1. Bi4Cu3V2O14 [P-1, triclinic]: r²SCAN+U ΔHf -1.59 eV/atom
2. foordite (tin niobate): DFT (r2SCAN) ΔHf -2.59 eV/atom
3. MnPd3Ge2 [P-62m, hexagonal]: DFT (r2SCAN) ΔHf -0.45 eV/atom
4. Ba16Te7SeO40 [P-1]: r²SCANh ΔHf -2.21 eV/atom
5. Sc3NiSi3 [C2/m, monoclinic]: r²SCAN+rVV10 ΔHf -0.91 eV/atom
6. wurtzstannite copper zinc germanium sulfide: HSE06+D3 ΔHf -0.57 eV/atom
7. Sm2Cd3Sn3 [Pmmm, orthorhombic]: r²SCAN+rVV10 ΔHf -0.54 eV/atom
8. monoclinic yttrium oxide [C2/m, monoclinic]: r²SCAN+rVV10 ΔHf -3.90 eV/atom; vs measured: Y2O3 (Ia-3): formation enthalpy = -3.9 eV/atom (298 K)
9. boron monoselenide [R-3m, rhombohedral]: HSE06+D3 ΔHf -0.24 eV/atom
10. nickel orthosilicate spinel: DFT (r2SCAN) ΔHf -1.96 eV/atom; vs measured: formation enthalpy = -1390 kJ/mol (powder, 298.15 K)
11. Pb24Ti7SiO40 [P1, triclinic]: r²SCANh ΔHf -1.92 eV/atom
12. Pd4AuB [C2/m, monoclinic]: DFT (r2SCAN) ΔHf -0.22 eV/atom
13. YMgNi2Si2 [P-3m1]: DFT-PBEsol ΔHf -0.69 eV/atom
14. Ba3AuIn [Fmmm, orthorhombic]: DFT (r2SCAN) ΔHf -0.57 eV/atom
15. BiAlTeCl4 [I-4, tetragonal]: r²SCAN+rVV10 ΔHf -1.36 eV/atom
16. P2S7 [P2_1/c, monoclinic]: r²SCAN+rVV10 ΔHf -0.17 eV/atom
17. MoNiP2 [P6_3/mmc, hexagonal]: DFT (r2SCAN) ΔHf -0.63 eV/atom
18. CaMgCu4 [F-43m, cubic]: DFT (r2SCAN) ΔHf -0.12 eV/atom
19. ZnMnS2 [P3m1, trigonal]: r²SCAN+rVV10 ΔHf -1.02 eV/atom
20. Cu3SbSe3 [Pnma, orthorhombic]: r²SCANh ΔHf -0.24 eV/atom; vs measured: formation enthalpy = -164 kJ/mol (298 K, EMF)
21. K2Ir3O8 [C2/m, monoclinic]: DFT (r2SCAN) ΔHf -1.13 eV/atom
22. PrPd2Cu2Ag [Imm2, orthorhombic]: DFT (r2SCAN) ΔHf -0.46 eV/atom
23. Zr5C3N2 [R-3m, rhombohedral]: r²SCAN+rVV10 ΔHf -1.48 eV/atom
24. Zr2ON2 [C2/m, monoclinic]: DFT (r2SCAN) ΔHf -2.35 eV/atom
25. Li5ScO4 [Pbca]: DFT (r2SCAN) ΔHf -2.42 eV/atom
26. Ti7W6O30 [P3, trigonal]: DFT (r2SCAN) ΔHf -2.72 eV/atom
27. CaIn2P2 [P6_3/mmc, hexagonal]: r²SCAN+rVV10 ΔHf -0.77 eV/atom
28. Cu2GeTeSe2 [Imm2, orthorhombic]: r²SCAN+rVV10 ΔHf -0.22 eV/atom
29. Bi16O16(BO2F)(SO3)7 [P1, triclinic], nonmagnetic calculation: hybrid DFT (HSE06) ΔHf -1.26 eV/atom
30. Cd8Si8CSb15 [C2, monoclinic]: HSEsol ΔHf 0.10 eV/atom
31. Cs6MgO4 [P6_3mc, hexagonal]: r²SCAN+rVV10 ΔHf -1.48 eV/atom
32. Zn16AsO15 [Cm, monoclinic]: B3LYP ΔHf -1.49 eV/atom